First-principles data

DFT-LDA run on TaNbP2 [Imm2, orthorhombic], +1% (010) biaxial strain, out-of-plane dimension fixed (remark: without LO-TO splitting) finished: highest optical phonon frequency at Γ = 394 1/cm
PBE0 run on cubic ZrO2 [Fm-3m], at 9 GPa finished: calculated E_gap = 5.91 eV; vs measured: ZrO2 (cubic, Fm-3m) at ambient pressure: band gap = 5.7 eV
DFT-LDA run on GeSiC2 [P3m1, trigonal], (0001) plane strained biaxially by +2% finished: cell volume per atom = 11.4 Å3/atom
PET-OMat-S (machine-learned potential) run on HfNiSi4 [R-3m, rhombohedral] finished: bulk modulus B_0 = 132 GPa
DFT (PBEsol) run on Pt3Cd3Sn2 [Pm, monoclinic] (remark: doubtful) finished: length of lattice vector c = 6.221 Å, maximum first-shell bond length around platinum = 3.452 Å
r2SCAN meta-GGA run on Cd3BeSe3Te [P3m1, trigonal] finished: cell volume per atom = 27.3 Å3/atom
DFT-LDA run on AuCu3-type ScGa3 finished: cell volume per atom = 16.0 Å3/atom; vs measured: volume = 17.17 Å³/atom (diffraction)
DFT (PBEsol) run on TiGeSi [C2/c, monoclinic] finished: cell volume per atom = 14.7 Å3/atom
MACE-MPA-0 (machine-learned potential) run on GeSiSb2O [Cc, monoclinic] finished: cell volume per atom = 25.5 Å3/atom
DFT (PBE) run on tetragonal lanthanum oxychloride finished: ε_s = 17.9; vs measured: LaOCl (P4/nmm): static permittivity = 10.8 (nanostructure, along c)
DFT (PBEsol) run on InGaPSb [Pmm2], +2% biaxial strain in the (001) plane, other dimensions held (remark: without LO-TO splitting) finished: highest optical phonon frequency at Γ = 285 1/cm
r2SCAN meta-GGA run on KInHf2O6 [P4/mmm, tetragonal] finished: cell volume per atom = 13.4 Å3/atom
DFT-LDA run on AgCuO4 [Imma, orthorhombic], ε_[010] = +1%, uniaxial finished: density of electronic states g(E) within roughly 0.4 eV on either side of the Fermi level = 0.759 states/eV per atom, largest local magnetic moment (spin contribution) = 0.009 μ_B
DFT (PBEsol) run on NbNO5 [P4/nmm] finished: lowest optical phonon frequency at Γ (imaginary shown as negative) = -94.39 1/cm, average high-frequency dielectric constant = 5.643, direction-averaged n(0) = 2.376, birefringence (n_e − n_o) = 0.150
DFT-LDA run on boron suboxide [R-3m, rhombohedral], ε_[0001] = -3%, uniaxial finished: calculated lowest direct bandgap = 1.980 eV
DFT-LDA run on Cu2NiO3 [P42/mmc] finished: cell volume per atom = 10.0 Å3/atom
DFT (PBE) run on GeBiSb3Te7 [P3m1, trigonal] (remark: doubtful: it includes the strain energy of another functional's geometry) finished: enthalpy of formation = -0.14 eV atom⁻¹
DFT (PBE) run on Mg2ZrTiO6 [P4/mmm, tetragonal], P = 5 GPa, initial space group P4/mmm finished: calculated lowest direct bandgap = 1.208 eV
DFT (PBE) run on W3Ge2Si4 [Cm, monoclinic], at 8 GPa finished: density of electronic states g(E) within roughly 0.2 eV on either side of the Fermi level = 0.125 states/eV per atom
SevenNet-l3i5 (machine-learned potential) run on Pt [Fm-3m] finished: arithmetic mean of the Voigt and Reuss shear moduli = 56.76 GPa, VRH Young's modulus = 158.2 GPa, elastic tensor component C11 = 295.2 GPa, elastic tensor component C12 = 224.1 GPa, elastic tensor component C44 = 77.66 GPa; vs measured: shear modulus = 60.9 GPa (fcc, 298 K, annealed), Young's modulus = 170 GPa (polycrystal, wire), C11 = 346.7 GPa (fcc, 298 K), C12 = 251 GPa (cubic, single crystal, 298 K), C44 = 76.5 GPa (fcc)
EDIP (force field) run on 4H-silicon carbide [P63mc, hexagonal], (0001) plane strained biaxially by -2.4% finished: strain energy per atom = 19.71 meV/atom, average in-plane stress (tensile positive) = -13.07 GPa
DFT (PBE) run on Sr5Sb3O12 [P-1], +1.6% uniaxial strain along [010] finished: maximum first-shell bond length around strontium = 3.096 Å, ⟨ε_⊥⟩ = -0.467 %
r2SCAN meta-GGA run on V4HCl [P-1, triclinic] finished: calculated E_gap = 0.00 eV
HSE06@PBE run on cubic barium zirconate [Pm-3m, cubic], ε_[001] = +0.75%, uniaxial finished: calculated E_gap = 4.97 eV; vs measured: unstrained BaZrO3 (cubic perovskite, Pm-3m): band gap = 5.3 eV
revTPSS run on TaNbCo6 [Fm-3m, cubic] finished: cell volume per atom = 11.7 Å3/atom
SevenNet-l3i5 (machine-learned potential) run on MgCdTe2 [R3m, rhombohedral] finished: cell volume per atom = 35.5 Å3/atom
rev-vdW-DF2 run on In3Ga3Se4Te2, sheet finished: VBM depth below vacuum = 5.85 eV
DFT-LDA run on RuNiSi4 [R-3m] (remark: doubtful: it includes the strain energy of another functional's geometry) finished: enthalpy of formation = -0.39 eV atom⁻¹
MACE-MPA-0 (machine-learned potential) run on PdCo [P-6m2, hexagonal] finished: cell volume per atom = 13.4 Å3/atom
DFT-LDA run on Ge5SiN8 [R-3m, rhombohedral] finished: calculated lowest direct bandgap = 1.961 eV
r2SCAN meta-GGA run on WMoS4, two-dimensional (2D) nanosheet, in-plane strain: -0.75%, biaxial finished: VBM depth below vacuum = 6.03 eV
PET-OMat-S (machine-learned potential) run on CdZnO2 [R3m, rhombohedral] finished: lowest optical phonon frequency at Γ (imaginary shown as negative) = 66.04 1/cm